Computed values

WMoS2Se2 in P-6m2 (+1.5% uniaxial strain along [1-100], other dimensions held) was studied in PBE+D3(BJ) (remark: doubtful), where its static dielectric constant ε_0 equals 13.3.
Within GW (G0W0@PBE), tetragonal CdSnMgO₃ in P4mm (pressure: 4 GPa) is found to have a calculated band gap of 1.80 eV.
rhombohedral ordered Na₀.₅Li₀.₅TaO₃ in R3 was studied in MACE-MPA-0 (machine-learned potential), where its average volume per atom equals 11.7 Å³/atom.
Within CHGNet 0.3.0+D3(BJ) (machine-learned potential), W2Mo2SSe7 in Cm (-1.5% biaxial strain in the (100) plane) is found to have an E_strained − E_unstrained of 5.950 meV per atom and a mean in-plane stress (negative in compression) of -3.150 GPa.
Within PBEsol, YAlN2 in R-3m is found to have a directional harmonic mean hole mass ⟨1/m_h*⟩⁻¹ of 0.443 m0, an isotropic shear modulus μ (Hill approximation) of 101.1 GPa, a Young's modulus (Voigt–Reuss–Hill average) of 259.3 GPa, a C11 of 350.3 GPa and a C12 of 138.6 GPa.
Within PBE, rhombohedral SnSb₇ in R3m is found to have a mass density of 6.374 g/cm³, a mean nearest-neighbour distance of 2.935 Å, an a of 8.668 Å, a c-axis length of 11.66 Å and an average Sn-site bond length (6 nearest neighbors) of 3.175 Å.
Within PBE+D3(BJ), trigonal ordered MoS₁.₅Se₀.₅ in P3m1 (+3% axial strain along [11̄00] at fixed cross-section) (remark: without LO-TO splitting) is found to have a highest phonon wavenumber at q = 0 (without LO–TO splitting) of 453 cm^-1.
BaB6 in Pm-3m (-3.6% biaxial strain in the (110) plane) was studied in r2SCAN, where its average volume per atom equals 10.5 Å³/atom. In the lab, unstrained BaB6 (Pm-3m) shows a volume of 11.11 Å³/atom (diffraction).
Within Tersoff (force field), hexagonal-diamond germanium in P6₃/mmc (under +3.6% shear between [112̄0] and [0001]) is found to have an E_strained − E_unstrained of 4.879 meV per atom and a shear stress of 1.907 GPa.
Within revTPSS, rhombohedral ordered Sn₀.₂₅Si₀.₂₅Ge₀.₅ in R3m (+1.6% axial strain along [0001] at fixed cross-section) is found to have a calculated band gap of 0.00 eV.
TiS2 in P-3m1 (+2% biaxial strain in the (0001) plane) was studied in r²SCAN+rVV10 (remark: without LO-TO splitting), where its highest phonon wavenumber at q = 0 (without LO–TO splitting) equals 361 cm^-1.
tetragonal Sr₂IrCrO₆ in P4/mmm was studied in PBE+U, where its a equals 3.943 Å and its c-axis length equals 8.006 Å.
Sb in Pm-3m (started as R-3m) was studied in PBE+D3(BJ), where its a equals 3.060 Å, its mass density equals 7.054 g/cm³, its mean nearest-neighbour distance equals 3.060 Å and its minimum pair distance r_min around Sb sites equals 3.060 Å. In experiments on it, a = 3.16 Å (diffraction). In experiments on Sb (R-3m), the density is 6.69 g/cm³ (300 K).
delafossite PdCoO2 in R-3m (-1.2% uniaxial strain along [11-20]) was studied in PBE, where its E_strained − E_unstrained equals 1.153 meV per atom and its uniaxial stress (tension positive) equals -2.826 GPa.
monoclinic NbWTi₂O₈ in Cm was studied in PET-OMat-S (machine-learned potential) (remark: doubtful: it relaxed to a cell whose proportions differ from the given one's by over 8%), where its isotropic shear modulus μ (Hill approximation) equals 42.15 GPa, its Young's modulus (Voigt–Reuss–Hill average) equals 116.6 GPa, its Poisson's ratio (Voigt–Reuss–Hill average) equals 0.383, its longitudinal sound velocity v_l (polycrystalline) equals 6.434 km s⁻¹, its polycrystalline shear wave velocity equals 2.798 km s⁻¹ and its Debye temperature (elastic) equals 401.6 K.
Within PET-OMat-S (machine-learned potential), Pb6S3Se2Te in P2/m is found to have an isotropic shear modulus μ (Hill approximation) of 23.38 GPa and a Young's modulus (Voigt–Reuss–Hill average) of 60.23 GPa.
Within PBEsol+U, orthorhombic TaNbO₅ in Pmm2 is found to have an average volume per atom of 13.8 Å³/atom.
Within LDA, tetragonal mercury indium sulfide (HgIn₂S₄) in P4̄2m is found to have a directional harmonic mean hole mass ⟨1/m_h*⟩⁻¹ of 0.826 m0.
Within PBEsol, Cu2InAlSe4 in I-4 (+3% uniaxial strain along [100], other dimensions held) is found to have a mean nearest-neighbour distance of 2.448 Å, a minimum first-shell distance around Se of 2.416 Å and a distance from Se to its farthest first-shell neighbor of 2.628 Å.
orthorhombic tin dioxide (SnO₂) in C222₁ was studied in LDA, where its softest optical mode frequency at q = 0 (negative if unstable) equals -61.42 cm^-1.
Within r2SCAN, rhombohedral ZrSiC₂ in R3m (under uniaxial strain of +0.75% in the [0001] direction) (remark: without LO-TO splitting) is found to have a highest phonon wavenumber at q = 0 (without LO–TO splitting) of 767 cm^-1.
Within PBE, trigonal ordered Ge₀.₅Si₂Sn₀.₅C₂ in P3m1 (-0.8% equibiaxial strain in (112̄0)) is found to have an electronic DOS in a window of about ±0.2 eV centered on the Fermi energy of 0.133 states/eV per atom, an E_strained − E_unstrained of 1.997 meV per atom and a mean in-plane stress (negative in compression) of -2.669 GPa.
Within HSE06, Ge3TiO8 in C2/m (on the lattice of Ge3SiO8) is found to have a calculated lowest direct bandgap of 4.051 eV.
Within r2SCAN, beta-tin nitride is found to have a formation energy from the elements of 0.21 eV atom⁻¹.